trigonal B₃AlIn₂N₆ [P31m] was studied in PBE0, where its calculated smallest direct gap equals 3.932 eV.
Within GW (G₀W₀@PBE), PbFCl-type CaHBr (+2% biaxial strain parallel to (001), zero out-of-plane strain) is found to have a calculated smallest direct gap of 6.147 eV.
In the lab, Ga0.5In0.5Sb (alloy, F-43m) shows a band gap of 0.43 eV. Within r2SCANh, trigonal InGaSb₂ [P3m1] is found to have a calculated smallest direct gap of 0.185 eV.
Within HSE, Ti3SiC4 [P-43m] is found to have a calculated smallest direct gap of 1.807 eV.
Within HSE06@PBE, rhombohedral InAlO₃ [R32] (+2% biaxial strain parallel to (101̄0), zero out-of-plane strain) is found to have a calculated smallest direct gap of 4.189 eV.
CaSc2Si2O8 [P-3c1] (-1.6% biaxial strain in the (0001) plane) was studied in GGA-PBE, where its calculated smallest direct gap equals 4.816 eV.
Measurements on ScCuO2 (3-layer polytype, R-3m) find an optical gap of 3.88 eV (powder, UV-vis absorption spectra). Within GW (G₀W₀@PBE), 2H-ScCuO2 [P63/mmc] is found to have a calculated smallest direct gap of 3.527 eV.
monoclinic SnGe₂SiO₈ [C2] (ε_biax = +3% in the (100) plane) was studied in GGA-PBE, where its calculated smallest direct gap equals 2.943 eV.